DFT results

Task: estimate the r2SCAN result for Sr2B2CrO7 in P-421m, no. 113.
Answer: magnetic moment per atom 0.17 μ_B/atom

Q: What does SCAN give for Li2NdIn in Fm-3m, no. 225 (remark: not the ground state)?
A: The magnetic moment per atom is 0.79 μ_B/atom.

Q: What does PBEsol give for Ni (nickel) (+1.5% (111) biaxial strain, out-of-plane dimension fixed)?
A: The magnetic moment per atom is 0.62 μ_B/atom.
In the lab, unstrained Ni (fcc, Fm-3m) shows a saturation moment per atom of 0.61 μB (298 K).

Q: What does r2SCAN give for Li2BiCoO4 in Cm, no. 8?
A: The magnetic moment per atom is 0.00 μ_B/atom.

Q: What does r2SCAN give for HfTiV2O8 in Cmm2, no. 35?
A: The magnetic moment per atom is 0.17 μ_B/atom.

Task: estimate the PBE+rVV10L result for CrVO3 in R3.
Answer: magnetic moment per atom 0.46 μ_B/atom

Task: estimate the LDA result for FeCoPtNi in Pmmm, no. 47 ([010] axis strained by +2%, remaining dimensions unchanged).
Answer: magnetic moment per atom 1.35 μ_B/atom
In the lab, unstrained FeCoPtNi (alloy, Fm-3m) shows a saturation moment per atom of 1.452 μB (50 K, isothermal magnetization).

Q: What does PBE give for FeB-type manganese monoboride (-1% axial strain in the [100] direction)?
A: The magnetic moment per atom is 0.92 μ_B/atom.
Measurements on unstrained MnB (Pnma) find a saturation moment per atom of 0.96 μB.